Calculated properties

DFT-r2SCAN predicts that a Li dopant on a Zn site in ZnCu2Au in #123 (1 in every 8 substituted) has a length of lattice vector a of 3.792 angstrom, a c-axis lattice parameter of 3.750 angstrom, a mean distance between the dopant and its 12 nearest neighbours of 2.674 angstrom and a ΔV/V (per-atom volumes) of -0.371 %.
DFT-r2SCAN predicts that Sn substituting for P (4-fold site) in Sr2Zn2P3 in P-1 (1 in 12) has a length of lattice vector a of 4.160 angstrom, a unit-cell parameter b of 8.297 angstrom, a c-axis lattice parameter of 9.770 angstrom, a mean distance between the dopant and its 4 nearest neighbours of 2.634 angstrom and a ΔV/V (per-atom volumes) of 2.733 %.
DFT-r2SCAN predicts that a Si dopant on an In site in alpha′-InAg3 in #221 (1 in every 8 substituted) has a length of lattice vector a of 4.171 angstrom, a mean distance between the dopant and its 12 nearest neighbours of 2.898 angstrom and a ΔV/V (per-atom volumes) of -1.018 %.
DFT-r2SCAN predicts that an Al dopant on a Zn site in ZnRh2Y2 in #71 (with 16.7% aluminum) has a length of lattice vector a of 4.098 angstrom, a unit-cell parameter b of 5.863 angstrom, a c-axis lattice parameter of 8.260 angstrom, a mean distance between the dopant and its 4 nearest neighbours of 2.512 angstrom and a ΔV/V (per-atom volumes) of 0.293 %.
DFT-r2SCAN gives an Ag dopant on an Ir site in Bi2IrMg6 in #157 (1 in every 6 substituted) a length of lattice vector a of 7.927 angstrom, a c-axis lattice parameter of 3.804 angstrom, a mean distance between the dopant and its 9 nearest neighbours of 2.794 angstrom and a ΔV/V (per-atom volumes) of 0.678 %.
DFT-r2SCAN gives a Sb dopant on a Bi site in BiMoF6 in #148 (1 in every 4 substituted) a length of lattice vector a of 5.376 angstrom, a c-axis lattice parameter of 15.41 angstrom, a mean distance between the dopant and its 6 nearest neighbours of 2.209 angstrom and a ΔV/V (per-atom volumes) of -0.964 %.
r2SCAN+D3(BJ) gives ZnSb2Te in R3m a length of lattice vector a of 4.237 angstrom and a c-axis lattice parameter of 23.96 angstrom.
DFT-r2SCAN gives Rh5La2B4 in #69 a length of lattice vector a of 5.520 angstrom, a unit-cell parameter b of 10.05 angstrom and a c-axis lattice parameter of 11.31 angstrom. Experiment gives it a = 5.515, b = 9.964, c = 11.343 Å (on the paper's own axes).
DFT-HSE06 predicts that RhLiS2 in #164 has a length of lattice vector a of 3.543 angstrom, a c-axis lattice parameter of 5.725 angstrom, a mass density of 4.643 g/cm3, a ⟨dNN⟩ of 2.441 angstrom and an average bond length from Li to its 8 closest atoms of 2.685 angstrom.
DFT-r2SCAN gives Ti5Sc3N8 in #166 a length of lattice vector a of 6.103 angstrom and a c-axis lattice parameter of 15.01 angstrom.
DFT-r2SCAN gives Mn substituting for Mg in MgTi in P4/nmm (1 in 18) a length of lattice vector a of 2.876 angstrom, a c-axis lattice parameter of 9.330 angstrom, a mean distance between the dopant and its 12 nearest neighbours of 3.048 angstrom and a ΔV/V (per-atom volumes) of -0.836 %.
DFT-PBEsol predicts that a (110) thin film of gadolinium chromate(V) (film thickness ~10 Å) has a length of lattice vector a of 5.953 angstrom, a unit-cell parameter b of 5.953 angstrom, a ⟨dNN⟩ of 1.788 angstrom and a separation of the outermost nuclei along the surface normal of 9.537 angstrom.
DFT-r2SCAN gives TiCoGeSi in Pmn21 a length of lattice vector a of 3.786 angstrom, a unit-cell parameter b of 5.705 angstrom, a c-axis lattice parameter of 4.959 angstrom, a mass density of 6.434 g/cm3, a ⟨dNN⟩ of 2.399 angstrom and a separation of the closest pair of atoms of 2.309 angstrom.
DFT-HSE06 gives a Co dopant on a Zn site (site 2 of 3) in tetragonal zinc phosphide (1 in every 24 substituted) a length of lattice vector a of 8.082 angstrom, a c-axis lattice parameter of 11.40 angstrom, a mean distance between the dopant and its 4 nearest neighbours of 2.413 angstrom and a ΔV/V (per-atom volumes) of -0.476 %.
DFT-r2SCAN gives a Sb dopant on a Hf site (next to 6 Se) in a sheet of Zr2Hf3S4Se6 (1 in every 6 substituted) a length of lattice vector a of 3.757 angstrom, a unit-cell parameter b of 16.39 angstrom, a separation of the outermost nuclei along the surface normal of 3.336 angstrom, a mean distance between the dopant and its 6 nearest neighbours of 2.743 angstrom and an areal strain based on area per atom of 1.019 %.
DFT-PBEsol predicts that Fe substituting for Co (site 3 of 5) in Ir2Rh3Co5 in P3m1 (6.67% Fe) has a length of lattice vector a of 2.626 angstrom, a c-axis lattice parameter of 20.65 angstrom, a mean distance between the dopant and its 12 nearest neighbours of 2.539 angstrom and a ΔV/V (per-atom volumes) of 0.187 %.
DFT-r2SCAN gives an In dopant on a Cd site in SnAl2CdO6 in #146 (1 in every 7 substituted) a length of lattice vector a of 5.150 angstrom, a c-axis lattice parameter of 13.43 angstrom, a mean distance between the dopant and its 3 nearest neighbours of 2.115 angstrom and a ΔV/V (per-atom volumes) of 0.229 %.
DFT-HSE06 predicts that a Pd dopant on a Ge site in orthorhombic perovskite zinc metagermanate (1 in every 8 substituted) has a length of lattice vector a of 5.087 angstrom, a unit-cell parameter b of 7.333 angstrom, a c-axis lattice parameter of 5.010 angstrom, a mean distance between the dopant and its 6 nearest neighbours of 1.975 angstrom and a ΔV/V (per-atom volumes) of 1.063 %.
r2SCAN+D3(BJ) predicts that a Nb dopant on a Zr site in Zr2Br5Cl in #38 (1 in every 8 substituted) has a length of lattice vector a of 6.188 angstrom, a unit-cell parameter b of 11.72 angstrom, a c-axis lattice parameter of 6.648 angstrom, a mean distance between the dopant and its 6 nearest neighbours of 2.626 angstrom and a ΔV/V (per-atom volumes) of -1.000 %.
DFT-r2SCAN gives PtMo12Ge3 in #47 a length of lattice vector a of 4.943 angstrom, a unit-cell parameter b of 4.949 angstrom and a c-axis lattice parameter of 9.908 angstrom.
DFT-r2SCAN predicts that Y8NSe3S3 in #166 has a length of lattice vector a of 7.805 angstrom and a c-axis lattice parameter of 19.59 angstrom.
DFT-r2SCAN predicts that a Si dopant on a C site in Al2Ta3C in #213 (1 in every 4 substituted) has a length of lattice vector a of 7.171 angstrom, a mean distance between the dopant and its 6 nearest neighbours of 2.429 angstrom and a ΔV/V (per-atom volumes) of 4.671 %.
DFT-HSE06 predicts that BeZnTe2 in P-4m2 has a length of lattice vector a of 4.149 angstrom and a c-axis lattice parameter of 5.941 angstrom.
DFT-r2SCAN predicts that a Mo dopant on a W site (site 2 of 3) in W3NbTa2C6 in #8 (1 in every 6 substituted) has a length of lattice vector a of 5.965 angstrom, a unit-cell parameter b of 5.716 angstrom, a c-axis lattice parameter of 7.867 angstrom, a mean distance between the dopant and its 6 nearest neighbours of 2.237 angstrom and a ΔV/V (per-atom volumes) of -0.037 %.